Crystal; Space group; Case; Method; Remark; Result; experiment
cubic Li8TeS3; Pm-3m; -; HSE06+D3(BJ); -; "calculated largest eigenvalue gap in the neighborhood of the Fermi level 3.368 eV; calculated E_LUMO − E_HOMO 3.368 eV"; -
Cd2ZnSeTe2; P3m1; -; r2SCAN-L; -; "calculated largest eigenvalue gap in the neighborhood of the Fermi level 0.461 eV; calculated E_LUMO − E_HOMO 0.461 eV"; -
BaTiO3; Amm2; Ca substituting for Ba, 1 in 8; revPBE0; -; "calculated largest eigenvalue gap in the neighborhood of the Fermi level 4.519 eV; calculated E_LUMO − E_HOMO 4.519 eV"; BaTiO3 (perovskite): band gap 3.2 eV (approximate, undoped)
ZrGeO4; I41/a; Pb substituting for Ge, 1 in 4; r2SCAN+rVV10; -; "calculated largest eigenvalue gap in the neighborhood of the Fermi level 3.171 eV; calculated E_LUMO − E_HOMO 3.171 eV"; -
Hf3S5Te; P31m; neutral S-on-Te antisite, 54-atom cell; DD-RSH-CAM; -; "calculated largest eigenvalue gap in the neighborhood of the Fermi level 1.615 eV; calculated E_LUMO − E_HOMO 1.615 eV"; -
ZrP2O6F2; P-3; neutral F interstitial, 33-atom cell; DD-RSH-CAM; doubtful; "calculated largest eigenvalue gap in the neighborhood of the Fermi level 6.824 eV; total magnetization of the cell 1 μ_B"; -
Ga5Al3PAs7; P1; -; hybrid DFT (HSE06); -; "calculated largest eigenvalue gap in the neighborhood of the Fermi level 1.992 eV; calculated E_LUMO − E_HOMO 1.992 eV"; -
orthorhombic CsSn2Br5; Fmmm; Br(i)⁰, 32-atom cell; hybrid DFT (HSE06); -; "calculated largest eigenvalue gap in the neighborhood of the Fermi level 2.675 eV; calculated E_LUMO − E_HOMO 0.000 eV"; undoped CsSn2Br5 (I4/mcm): optical gap 3.3 eV (powder, diffuse reflectance)
orthorhombic Cu2InAlO4; Pmma; Ag(Cu) (site 1 of 2), 1 in 8; DFT (r2SCAN); -; "calculated largest eigenvalue gap in the neighborhood of the Fermi level 1.172 eV; calculated E_LUMO − E_HOMO 1.172 eV"; -
orthorhombic Ca2SnO4; Pbam; Pt(Sn), 1 in 4; DFT (r2SCAN); -; "calculated largest eigenvalue gap in the neighborhood of the Fermi level 2.240 eV; calculated E_LUMO − E_HOMO 2.240 eV"; undoped Ca2SnO4 (Pbam): band gap 5.05 eV
lithium niobate-type ZnGeO3; -; Si(Ge), 1 in 8; MS-B86bl; -; "calculated largest eigenvalue gap in the neighborhood of the Fermi level 2.201 eV; calculated E_LUMO − E_HOMO 2.201 eV"; -
tetragonal GaAl4Sb5; I-4; -; hybrid DFT (HSE06); -; "calculated largest eigenvalue gap in the neighborhood of the Fermi level 1.683 eV; calculated E_LUMO − E_HOMO 1.683 eV"; Al0.8Ga0.2Sb (alloy, F-43m): band gap 1.49 eV (300 K, cast ingot, p-type 8.6e17 to 2.8e18 cm-3, optical)
triclinic Ta4Pt5Ge5; P1; -; hybrid DFT (HSE06); -; "calculated largest eigenvalue gap in the neighborhood of the Fermi level 1.661 eV; calculated E_LUMO − E_HOMO 1.661 eV"; -
trigonal InAl3As3Sb; P3m1; As(In)⁰, 32-atom cell; DFT-LDA; -; "calculated largest eigenvalue gap in the neighborhood of the Fermi level 0.238 eV; calculated E_LUMO − E_HOMO 0.238 eV"; -
In2Al5As7; Cm; neutral As-on-In antisite (site 2 of 2), 42-atom cell; hybrid DFT (HSE06); -; "calculated largest eigenvalue gap in the neighborhood of the Fermi level 1.112 eV; calculated E_LUMO − E_HOMO 1.112 eV"; -
stannite Cu2CdSiTe4; I-42m; Bi substituting for Te, 1 in 16; hybrid DFT (HSE06); -; "calculated largest eigenvalue gap in the neighborhood of the Fermi level 0.712 eV; calculated E_LUMO − E_HOMO 0.000 eV"; -
orthorhombic AgGaS2; -; Se(S) (site 2 of 2), 1 in 16; DFT-LDA; -; "calculated largest eigenvalue gap in the neighborhood of the Fermi level 0.854 eV; calculated E_LUMO − E_HOMO 0.854 eV"; AgGaS2 (Pna21): band gap 2.7 eV (nanostructure, 295 K, optical absorption)
orthorhombic SnAl2O4; Ama2; V(Al)⁰, 42-atom cell; DD-PBE0; doubtful; calculated largest eigenvalue gap in the neighborhood of the Fermi level 2.556 eV; -
beta-HfMo2O8; C2/c; Zr(Hf), 1 in 4; HISS; -; "calculated largest eigenvalue gap in the neighborhood of the Fermi level 5.245 eV; calculated E_LUMO − E_HOMO 5.245 eV"; -
orthorhombic CsLa2CuSe4; Cmcm; Sb(Se) (next to 1 Cu), 1 in 16; hybrid DFT (HSE06); doubtful; calculated largest eigenvalue gap in the neighborhood of the Fermi level 0.712 eV; -
triclinic Pb2AuI7; P-1; -; hybrid DFT (HSE06); doubtful; calculated largest eigenvalue gap in the neighborhood of the Fermi level 1.570 eV; -
delafossite YCuO2; R-3m; Mn(Cu), 1 in 7; hybrid DFT (HSE06); -; "calculated largest eigenvalue gap in the neighborhood of the Fermi level 1.825 eV; calculated E_LUMO − E_HOMO 1.825 eV; total magnetization of the cell 4 μ_B; highest spin moment of any atom 3.645 μ_B"; undoped YCuO2 (phase not stated): optical gap 3.5 eV
Cd2GeAs4; Pnma; -; hybrid DFT (HSE06); doubtful: the k-points may have missed a band edge, or a crossing of bands; "calculated largest eigenvalue gap in the neighborhood of the Fermi level 0.826 eV; calculated E_LUMO − E_HOMO 0.826 eV"; -
monoclinic ScAs3S6; P21/m; Cl(S) (site 2 of 6), 1 in 24; HSE06+D3(BJ); -; "calculated largest eigenvalue gap in the neighborhood of the Fermi level 1.092 eV; calculated E_LUMO − E_HOMO 0.000 eV"; -
Cd2Zn2SSe3; Amm2; -; DFT (r2SCAN); -; "calculated largest eigenvalue gap in the neighborhood of the Fermi level 1.337 eV; calculated E_LUMO − E_HOMO 1.337 eV"; -
hexagonal KZnSb; P-6m2; -; hybrid DFT (HSE06); -; "calculated largest eigenvalue gap in the neighborhood of the Fermi level 1.216 eV; calculated E_LUMO − E_HOMO 1.216 eV"; -
InAlAsSb; Pmn21; -; CAM-B3LYP; -; "calculated largest eigenvalue gap in the neighborhood of the Fermi level 3.256 eV; calculated E_LUMO − E_HOMO 3.256 eV"; -
triclinic Re2SeTe3; P-1; Se(i)⁰, 36-atom cell; rVV10; -; "calculated largest eigenvalue gap in the neighborhood of the Fermi level 0.364 eV; calculated E_LUMO − E_HOMO 0.364 eV"; -
In3GaS3Se3; R3; neutral Ga vacancy, 40-atom cell; rMS-RPBEl; -; "calculated largest eigenvalue gap in the neighborhood of the Fermi level 0.235 eV; calculated E_LUMO − E_HOMO 0.000 eV"; -
trigonal K2IrF6; P-3m1; He(i)⁰, 27-atom cell; hybrid DFT (HSE06); -; "calculated largest eigenvalue gap in the neighborhood of the Fermi level 2.481 eV; calculated E_LUMO − E_HOMO 1.964 eV; total magnetization of the cell 3 μ_B; highest spin moment of any atom 0.797 μ_B"; -
InGaAl3N5; Cm; neutral Al vacancy (site 2 of 3), 30-atom cell; DFT (PBEsol); -; "calculated largest eigenvalue gap in the neighborhood of the Fermi level 1.458 eV; calculated E_LUMO − E_HOMO 0.174 eV"; -
monoclinic Cd2ZnTe3; Cc; -; DD-PBE0; -; "calculated largest eigenvalue gap in the neighborhood of the Fermi level 1.607 eV; calculated E_LUMO − E_HOMO 1.607 eV"; -